DFT results

monoclinic BiSbSe3 in Cc, +2% equibiaxial strain in (100), other strain components zero / WC (remark: doubtful: the gap is so narrow that the bands may be inverted) / directionally averaged hole effective mass (harmonic mean): 0.599 m_e
monoclinic NaNi3O2F6 in P21/c / DFT (r2SCAN) / largest on-site spin moment: 1.660 Bohr magnetons
monoclinic BaCaSi4 in P2/m / WC / cell volume per atom: 23.1 Å3/atom
wurtzite magnesium telluride, -4.5% equibiaxial strain in (0001), other strain components zero / DFT (r2SCAN) / calculated Eg (direct): 3.499 eV; vs measured: unstrained MgTe (β, wurtzite, P63mc): band gap = 3.49 eV (direct)
orthorhombic MnFePd3Ni3 in Pmm2, uniaxial strain ∥ [001]: +0.8% / DFT-PBEsol / D(E) averaged from about 0.2 eV below to about 0.2 eV above EF: 0.720 states/eV per atom / spin polarization ratio near the Fermi energy: -37.65 % / largest on-site spin moment: 3.599 Bohr magnetons / E(ε) − E(0): 0.353 meV atom⁻¹ / tension-positive uniaxial stress: 1.154 GPa
La2Ni2I in P-6m2, -0.75% biaxial strain in the (11-20) plane / DFT-PBEsol / D(E) averaged from about 0.2 eV below to about 0.2 eV above EF: 0.935 states/eV per atom / E(ε) − E(0): 0.677 meV atom⁻¹ / average in-plane normal stress (+ tensile, − compressive): -0.480 GPa
AgCd in P-6m2 / DFT-PBEsol / cell volume per atom: 18.0 Å3/atom; vs measured: AgCd (Pm-3m): volume = 18.46 Å³/atom (diffraction)
monoclinic SnGe in C2/m, +3% biaxial strain parallel to (010) / DFT-PBEsol / cell volume per atom: 22.8 Å3/atom
CsAuCuCl3 in Ama2, +1.6% uniaxial strain along [100], other dimensions held / DFT-PBE / mean nearest-neighbour distance: 2.550 angstrom / min. Cu–1NN distance: 2.261 angstrom / longest Cu–neighbour distance in the first coordination sphere: 2.261 angstrom
SnMoS2Se2, 2D form / DFT (r2SCAN) / calculated bandgap: 0.00 eV
tetragonal HfZrSe4 in P-4m2 / DFT (r2SCAN) / cell volume per atom: 23.9 Å3/atom
cubic SrCa in Pm-3m / DFT-PBE / D(E) averaged from about 0.2 eV below to about 0.2 eV above EF: 1.528 states/eV per atom / ⟨vF⟩: 2.476 10⁵ m/s